First-principles data

Nb<sub>2</sub>Al [I4/mmm], cell parameters taken from Nb<sub>2</sub>In; DFT (PBEsol) (remark: without LO-TO splitting); highest Γ-point phonon frequency: 247 cm⁻¹
YCoSi<sub>2</sub> [Cmcm]; r2SCAN meta-GGA; DOS near E<sub>F</sub> (about ±0.2 eV): 0.430 states/eV per atom
A15 wolfram, under uniaxial strain of -0.5% in the [110] direction; HSEsol+SOC; calculated E<sub>gap</sub>: 0.00 eV; vs experimental value: unstrained W (β, Pm-3n): band gap 0 eV (a metal, no gap)
BeCdGe<sub>2</sub>P<sub>4</sub> [I-4]; PET-OMAD-S (machine-learned potential); elastic constant C<sub>44</sub>: 55.20 GPa; VRH Poisson's ratio: 0.271; polycrystalline longitudinal elastic wave velocity v<sub>l</sub>: 5.750 km s⁻¹; aggregate shear-wave velocity V<sub>S</sub>: 3.224 km s⁻¹; Debye temperature from elastic constants: 396.3 K
CaLaZnCu [P3m1]; PET-OMat-S (machine-learned potential); atomic volume: 26.5 A^3/atom
Ag2In [Cmcm], +1.5% biaxial strain in the (001) plane, other dimensions held; HISS; DOS near E<sub>F</sub> (about ±0.2 eV): 0.238 states/eV per atom; strain energy per atom: 4.341 meV per atom; mean in-plane stress (negative in compression): 2.328 GPa
orthorhombic copper germanium selenide, ε<sub>biax</sub> = +1% in the (001) plane; PET-MAD-S 1.6 (machine-learned potential); lowest q = 0 optical phonon frequency ν<sub>opt</sub> (minus sign if imaginary): 55.18 cm⁻¹
Hg<sub>3</sub>MgSSe<sub>3</sub> [Pm]; DFT (PBEsol); G<sub>VRH</sub>: 13.81 GPa; E<sub>VRH</sub>: 38.02 GPa; frequency of the highest optical mode at Γ in the computed cell: 320.9 cm⁻¹; VRH Poisson's ratio: 0.376; polycrystalline longitudinal elastic wave velocity v<sub>l</sub>: 3.193 km s⁻¹; aggregate shear-wave velocity V<sub>S</sub>: 1.423 km s⁻¹
Rb2LiInF6 [Fm-3m]; r2SCAN meta-GGA (remark: without LO-TO splitting); highest Γ-point phonon frequency: 496 cm⁻¹
cubic perovskite yttrium monoaluminate; GW (G0W0 from HSE06); calculated smallest valence-to-conduction band gap at the same k-point: 5.905 eV
ordered Nb<sub>0.5</sub>Ta<sub>0.5</sub> [Cmmm]; DFT (PBEsol); atomic volume: 17.6 A^3/atom
LaRhGe3 [I4mm]; DFT (PBEsol); lowest q = 0 optical phonon frequency ν<sub>opt</sub> (minus sign if imaginary): 103.3 cm⁻¹
LaCdZnAl<sub>2</sub> [I-4m2]; DFT (PBEsol); calculated E<sub>gap</sub>: 0.00 eV
ZnAlBiTe [R3m]; DFT (PBEsol) (remark: doubtful: the gap is so narrow that the bands may be inverted); effective mass of electrons: 0.02 mₑ
Ti<sub>3</sub>RuAl<sub>2</sub> [P4/mmm]; r²SCAN+D3(BJ)-ATM; calculated E<sub>gap</sub>: 0.00 eV
Ba<sub>6</sub>InGaO<sub>10</sub> [I-42m], ε<sub>biax</sub> = -1.5% in the (001) plane; DFT-LDA; DOS near E<sub>F</sub> (about ±0.4 eV): 1.060 states/eV per atom
FeB-type lanthanum monosilicide [Pnma]; HSEsol; calculated E<sub>gap</sub>: 0.00 eV; vs experimental value: band gap 0 eV (a metal, no gap)
B19 MoRh [Pmma]; BEEF-vdW (remark: without LO-TO splitting); highest Γ-point phonon frequency: 212 cm⁻¹
MnGa2Sn6 [P-62m]; DFT-LDA (remark: not the ground state; doubtful); spin polarization around the Fermi energy: -21.98 %
BaSnHgO<sub>2</sub>Cl<sub>2</sub> [Cm]; DFT (PBEsol); lowest q = 0 optical phonon frequency ν<sub>opt</sub> (minus sign if imaginary): 55.05 cm⁻¹; mean clamped-ion dielectric constant: 4.622; directionally averaged long-wavelength refractive index: 2.150
TaZr3 [Pmm2]; DFT-LDA; calculated E<sub>gap</sub>: 0.00 eV
Ti<sub>2</sub>RhPtGe<sub>2</sub> [P-6m2]; r2SCAN meta-GGA; formation enthalpy: -0.76 eV per atom
BaSrCa<sub>2</sub>Bi<sub>2</sub>O [I4mm]; r2SCAN meta-GGA (remark: without LO-TO splitting); highest Γ-point phonon frequency: 302 cm⁻¹
CaCuAs [P4/nmm]; r²SCAN+SOC; atomic volume: 19.4 A^3/atom